DFT results

## OsInO<sub>4</sub> (space group P2<sub>1</sub>/c)
DFT-HSE06 results
calculated least direct gap: 1.73 eV

## lithium borocarbide (LiBC) (space group P6<sub>3</sub>/mmc)
DFT-HSE06 results
calculated least direct gap: 1.95 eV

## K<sub>8</sub>MnGa<sub>7</sub>O<sub>20</sub>H<sub>4</sub> (space group P1)
DFT-HSE06 results
calculated least direct gap: 1.88 eV
calculated band gap with spin-orbit coupling: 1.82 eV

## ZrGaBiO<sub>5</sub> (space group C2)
r2SCAN+rVV10 results
calculated least direct gap: 3.46 eV

## CrSeI (space group Pmmn)
DFT-HSE06 results
calculated least direct gap: 1.06 eV

## Co<sub>4</sub>Cu<sub>3</sub>O<sub>7</sub> (space group R3m)
DFT-HSE06 results
calculated least direct gap: 2.35 eV
density: 6.34 g/cm³
energy above competing phases: 55 meV/atom

## Fe<sub>16</sub>Mn<sub>7</sub>O<sub>32</sub> (space group P-1)
DFT-HSE06 results
calculated least direct gap: 2.21 eV
density: 4.90 g/cm³
energy above competing phases: 49 meV/atom

## MnTi2O6 (space group Pbcn)
DFT-HSE06 results
calculated least direct gap: 3.18 eV
density: 4.68 g/cm³
energy above competing phases: 41 meV/atom

## GaMg<sub>2</sub>CuS<sub>4</sub> (space group I-4)
DFT-HSE06 results
calculated least direct gap: 2.98 eV

## Mg6MnV2O9 (space group C2/m)
r2SCAN+U results
calculated least direct gap: 2.30 eV

## α-rhodium sesquioxide, no spin
r2SCAN+U results
calculated least direct gap: 1.20 eV
experimental value: Rh2O3 (III, Pbca): band gap = 1.2 eV

## Na3MoO4F (space group Pnma)
DFT-HSE06 results
calculated least direct gap: 6.23 eV

## FeLi<sub>3</sub>O<sub>4</sub> (space group P2/c)
r2SCAN+U results
calculated least direct gap: 1.63 eV

## In3NbS6 (space group Cm)
r2SCAN+rVV10 results
calculated least direct gap: 0.55 eV

## Co<sub>3</sub>ZnO<sub>4</sub> (space group I-42m)
r2SCAN+U results
calculated least direct gap: 1.47 eV

## TcTa<sub>2</sub>K<sub>3</sub>O<sub>8</sub>F (space group Cmmm)
DFT-HSE06 results
calculated least direct gap: 1.57 eV

## Zr2SiN4 (space group P21/m)
DFT-r2SCAN results
calculated least direct gap: 1.73 eV

## ZrBaN<sub>2</sub> (space group I-42d)
DFT-HSE06 results
calculated least direct gap: 3.14 eV
experimental value: ZrBaN2 (P4/nmm): smallest direct gap = 1.99 eV (298 K, diffuse reflectance)

## Zn2Nb2Te5 (space group Fdd2)
r2SCAN+rVV10 results
calculated least direct gap: 0.32 eV

## Co2Sc2Se5 (space group Cmc21)
r2SCAN+rVV10 results
calculated least direct gap: 0.82 eV

## MgBe2H6 (space group P21/c)
DFT-HSE06 results
calculated least direct gap: 5.91 eV

## InAsSe<sub>3</sub> (space group Pnma)
r2SCAN+rVV10 results
calculated least direct gap: 0.97 eV

## ZrZn<sub>3</sub>O<sub>5</sub> (space group Pca2<sub>1</sub>)
DFT-r2SCAN results
calculated least direct gap: 1.55 eV

## LiAlH4 (space group P21/c)
r2SCANh results
calculated least direct gap: 5.59 eV
density: 1.25 g/cm³
energy above competing phases: -8 meV/atom
experimental value: LiAlH4 (monoclinic, P21/c): density = 0.917 g/cm³